Crystal & Space group & Case & measured & Theory & Remark & Result \\
\hline
MoW$_{5}$ & Cmmm & - & - & N12 & - & V/N 15.7 Å^3/atom \\
sphalerite ZnTe & - & - & thermal conductivity 18 W/(m K) (300 K) & r2SCAN & - & Tr(κ$_{L}$)/3 at 300 K 21.12 W/m·K; orientation-averaged phonon thermal conductivity at 300 K for isotopically pure material 22.11 W/m·K \\
ordered Ga$_{0.2}$Al$_{0.8}$P & I$\bar{4}$ & +1% biaxial strain in the (110) plane & - & HSE06 & - & calculated band gap 2.18 eV \\
CuLaS$_{2}$ & P3m1 & at 3 GPa & CuLaS2 (P21/c) at ambient pressure: volume 20.86 Å³/atom (diffraction) & PBEsol & - & V/N 21.0 Å^3/atom \\
VS$_{2}$ & Pa$\bar{3}$ & - & - & HSE06 & - & calculated band gap 2.62 eV \\
Zn2SSe & I-42d & +0.5% biaxial strain in the (110) plane & - & r2SCAN & - & V/N 21.2 Å^3/atom \\
GaYMgO$_{4}$ & Imma & - & - & GW (G0W0 from HSE06) & - & calculated band gap 5.22 eV \\
PtLaSbO$_{6}$ & P312 & -0.8% biaxial strain in the (0001) plane & - & r2SCAN+D3(BJ)-ATM & - & calculated band gap 2.87 eV \\
Zn$_{3}$MgS$_{2}$Te$_{2}$ & R3m & - & - & PBEsol & - & CBM effective mass 0.13 m0 \\
MgSiO$_{3}$ & R3c & - & MgSiO3 (enstatite, Pbca): band gap 8.8 eV (300 K, normal-incidence specular reflectance) & M06 & - & calculated direct gap E$_{g}$,dir 8.532 eV \\
Ag$_{6}$SrF$_{8}$ & R$\bar{3}$ & - & - & B3LYP & - & calculated band gap 2.77 eV \\
NiCoB$_{2}$ & Amm2 & at 12 GPa & - & optB88-vdW & - & electronic density of states near the Fermi level (within about 0.2 eV) 0.499 states/eV per atom; ⟨v$_{F}$⟩ 3.383 10⁵ m/s \\
ZnAg$_{2}$SiSTe$_{3}$ & Cm & - & - & B3LYP & - & calculated direct gap E$_{g}$,dir 1.212 eV \\
Pd$_{6}$GeSi$_{2}$ & P$\bar{6}$ & - & - & HSE06 & - & electronic density of states near the Fermi level (within about 0.2 eV) 0.167 states/eV per atom \\
AlScCO & R$\bar{3}$m & - & volume 11.55 Å³/atom (293 K, diffraction) & HSE06 & - & V/N 11.5 Å^3/atom \\
Al$_{2}$Cu$_{2}$WCr & P4mm & - & - & MACE-MPA-0 (machine-learned potential) & - & highest Γ-point phonon frequency of the simulation cell 293.6 1/cm; CrCuAl–WCuAl mixing energy (P4/nmm endmembers as reference) 3.104 meV/atom \\
MgAg2Sn & P4/mmm & - & - & HSE06 & - & electronic density of states near the Fermi level (within about 0.2 eV) 0.251 states/eV per atom \\
H$_{4}$SnNCl$_{3}$ & R3 & - & - & LDA & - & lowest zone-center optical phonon frequency (negative if imaginary) 57.14 1/cm \\
Ag$_{3}$Ni$_{2}$Zr & P6/mmm & - & - & LDA & - & calculated band gap 0.00 eV \\
scheelite-type MoPbO$_{4}$ & - & - & - & B3LYP & - & calculated direct gap E$_{g}$,dir 4.546 eV \\
Ga$_{3}$NPSb & P3m1 & at 4 GPa & - & r2SCAN & - & V/N 18.9 Å^3/atom \\
CdMgGe$_{2}$P$_{4}$ & I$\bar{4}$ & - & - & SCAN & - & hole effective mass (harmonic mean over directions) 0.275 m0 \\
Mg3ZnSeTe3 & R3m & - & - & HSEsol & - & calculated direct gap E$_{g}$,dir 2.263 eV \\
SnAuCu & I4mm & - & - & PBEsol & doubtful: the k-mesh, or the interpolation on it, may be too coarse & electronic density of states near the Fermi level (within about 0.2 eV) 0.300 states/eV per atom; ⟨v$_{F}$⟩ 10.14 10⁵ m/s \\
Hf5Pd & P4/mmm & - & - & HSE06 & - & calculated band gap 0.00 eV \\
Pb2Sn4Se5Te & P3m1 & - & - & MACE-MPA-0 (machine-learned potential) & - & elastic modulus C$_{44}$ 29.18 GPa; Poisson's ratio ν$_{H}$ in the Hill approximation 0.301; polycrystalline P-wave velocity 3.178 km/s; polycrystalline transverse sound velocity 1.695 km/s; Debye temperature Θ$_{D}$ from the average sound velocity 182.8 K \\
Ta$_{2}$Hf$_{2}$C$_{3}$ & I4/mmm & - & - & r2SCAN & - & basal-plane ρ$_{e}$-ph at 300 K 61.52 micro-ohm cm; phonon contribution to the c-axis resistivity at 300 K 46.24 micro-ohm cm; electron-phonon interaction constant lambda 0.934; conduction-electron mean free path at 300 K 2.955 nm \\
Ti2AgNiAl2 & P-6m2 & - & - & LAK & doubtful: it includes the strain energy of another functional's geometry & E$_{form}$ -0.20 eV/atom \\
Ba$_{2}$SeH$_{2}$ & P$\bar{3}$m1 & on the lattice of Sr2SeH2 & - & PBEsol & - & lowest zone-center optical phonon frequency (negative if imaginary) 85.40 1/cm; average high-frequency dielectric constant 5.472; static refractive index n(0) averaged over directions 2.339 \\
Hg$_{2}$Zn$_{3}$BeS$_{5}$Se & Cm & - & - & HSE06 & - & calculated direct gap E$_{g}$,dir 1.692 eV \\
TeSe$_{3}$O$_{12}$ & P2 & +4.5% shear strain between [001] and [010] & - & HSE06 & - & calculated band gap 2.81 eV \\
VLaNaO$_{4}$ & P4/nmm & - & - & TM & not the ground state & largest local spin magnetic moment μ$_{spin}$ 0.923 μ_B \\